Computed values

TaSnS3Se (space group Pm), sheet, 1 layer by r²SCAN+rVV10 (remark: doubtful) => work function φ 5.4 eV
ordered Cd0.25Hg0.75Se0.125S0.125Te0.75 (space group R3m, No. 160) by Stillinger-Weber (force field) => GH 17.19 GPa, modulus of elasticity (Hill average) 45.84 GPa, elastic modulus C11 71.02 GPa, elastic modulus C12 35.18 GPa, elastic modulus C13 31.81 GPa, elastic modulus C33 72.84 GPa
FeCdO2 (space group R-3m, No. 166) by PBE => formation enthalpy -0.9 eV atom⁻¹
In6CuAg (space group C2/m, No. 12), (1 1 0) facet, 7.8 Å slab by PBE => calculated band gap Eg 0.0 eV
FeAsS (iron sulfarsenide) (space group P21/c, No. 14), (1 0 0) facet, 5.2 Å slab by LDA (remark: doubtful) => specific surface energy 1.4 J m⁻²
HfTeO5 (space group Pnma) by PBE => average volume per atom 19 A^3/atom
zinc-blende calcium sulphide, Se_S, 1 out of 16 by WC (remark: doubtful: it includes the strain energy of another functional's geometry) => substitution energy E_sub 0.4 eV
TaNbAsP (space group Imm2), (100) surface, 10.1 Å film by PBE => DOS within ~0.2 eV of EF 0.561 states/eV per atom
hcp elemental silver (space group P63/mmc, No. 194), (0001) facet, 4.7 Å slab by r2SCAN => DOS within ~0.2 eV of EF 0.285 states/eV per atom
Zr2IrAuSn2 (space group R3m), (11-20) surface, 4.5 Å film by HSE06 (remark: doubtful: the step to a band edge, which was taken from another method's bands, may not hold here) => IP 4.2 eV
ThCo2As2 (space group P4/nmm) by PBEsol => average volume per atom 16 A^3/atom
Sn2GeSeTe2 (space group P3m1), neutral Sn vacancy (next to 6 Te), 24-atom cell, from the pure elements by PBE (remark: doubtful: it includes the strain energy of another functional's geometry) => energy of formation 0.4 eV
D022 tantalum trialuminide (space group I4/mmm, No. 139), (1 0 0) facet, 15.3 Å slab by RPBE => work function φ 4.0 eV [measured: TaAl3 (phase not stated): work function = 3 eV (1500 K, approximate)]
ScInAl2N4 (space group Imma) by PBEsol => a 6.093 angstrom, cell parameter along the b axis 6.145 angstrom, lattice constant c 8.623 angstrom, mass density 5.551 g/cm³, mean NN distance 2.110 angstrom, avg. distance from Al to its 6 NNs 2.084 angstrom
CoC2N2S2 (space group C2/m), sheet, 1 layer by r²SCAN+rVV10 => formation enthalpy 0.1 eV atom⁻¹
ordered NiS0.5Te0.5 (space group R3m, No. 160), sheet, 4-layer stack by LDA (remark: doubtful) => work function φ 5.3 eV
Zn2Sc (space group I41/amd, No. 141), (0 0 1) facet, 5.9 Å slab by PBE => DOS within ~0.2 eV of EF 0.812 states/eV per atom
Ti2LaKO6 (space group I-42m, No. 121) by PBEsol => calculated minimum direct energy gap 1.975 eV
ordered Ga0.6Al0.4P0.8As0.2 (space group Imm2, No. 44), (1 0 0) facet, 7.9 Å slab by PBE => mean NN distance 2.364 angstrom, vertical distance between the film's topmost and bottommost nuclei 6.636 angstrom, smallest interatomic separation 2.339 angstrom
ordered CdS0.8Se0.2 (space group R3m, No. 160), (11-20) facet, 6.3 Å slab by HSE06@PBE => calculated minimum direct energy gap 2.505 eV
chalcopyrite silver gallium ditelluride, Zn_Ag, 1 out of 8 by r2SCAN => calculated max. energy gap near EF 0.576 eV, calculated E_LUMO − E_HOMO 0.000 eV [measured: undoped AgGaTe2 (chalcopyrite, I-42d): band gap = 1.32 eV (direct)]
Mg3Sb2 (trimagnesium diantimonide) (space group P-3m1, No. 164) by PBEsol => a 4.555 angstrom, lattice constant c 7.182 angstrom [measured: a = 4.563, c = 7.234 Å (300 K, synchrotron powder XRD)]
Heusler TiCo2Sn (space group Fm-3m), (110) surface, 4.2 Å film by r2SCAN (remark: doubtful) => magnetic moment per atom 0.2 μ_B/atom
Ca2AsCl (space group P3m1, No. 156), neutral V_Cl, 36-atom supercell, +1.5% in-plane biaxial strain, (0001)-oriented in the ordered crystal's frame by PBEsol => largest atomic spin magnetic moment 0.019 μ_B